First-principles data

According to PW91, NiCoIn in P63/mmc has an average DOS within approximately ±0.2 eV of the Fermi level of 1.264 states/eV per atom, a DOS spin polarization near E_F of -47.57 % and a largest local magnetic moment (spin contribution) of 0.788 Bohr magnetons. According to r²SCAN, VWO5 in Amm2 (in the unit cell of IrWO5) has a net magnetic moment μ of 0.1 Bohr magnetons per atom. According to PBE, Pt4Pd2Ge3 in Amm2 has a ρ_calc of 14.31 g cm⁻³, an average nearest-neighbor distance of 2.537 Å, a lattice constant a of 3.485 Å, a b lattice parameter of 11.75 Å, a lattice parameter c of 6.865 Å and an average nearest-neighbor distance at the 4-coordinate Pd site of 2.529 Å. At the r²SCAN level, Ga4C in P-43m (at 4 GPa) shows a computed electronic band gap of 0.0 eV. At the SevenNet-0 (machine-learned potential) level, a 2D sheet of Sb2Se2Te (biaxial strain ε_∥ = +1.5%) shows a strain energy E_s of 2.234 meV atom⁻¹ and a mean in-plane stress (σ_xx + σ_yy)/2 (negative in compression) of 0.766 N/m. According to BLYP, wolframite-type nickel tungstate (collinear AFM, moments changing sign from one (001) plane to the next) has a largest local magnetic moment (spin contribution) of 1.494 Bohr magnetons. In the lab, NiWO4 (P2/c) shows an ordered moment of 2.25 μB (for Ni, by neutron diffraction, on a single crystal). According to PBE, PdPb2 in I4/mcm (ε_[001] = -3%, uniaxial) has an average DOS within approximately ±0.2 eV of the Fermi level of 0.520 states/eV per atom, a strain energy E_s of 5.370 meV atom⁻¹ and an axial stress under uniaxial loading (tensile positive) of -2.466 GPa. According to GFN1-xTB (tight binding), WCo2Ni2Si7 in R3m (-1% biaxial strain parallel to (0001)) (remark: doubtful: it relaxed to a cell whose proportions differ from the given one's by over 8%) has a strain energy E_s of 1.649 meV atom⁻¹ and a direction-averaged in-plane stress σ_ip (positive for tension) of -1.809 GPa.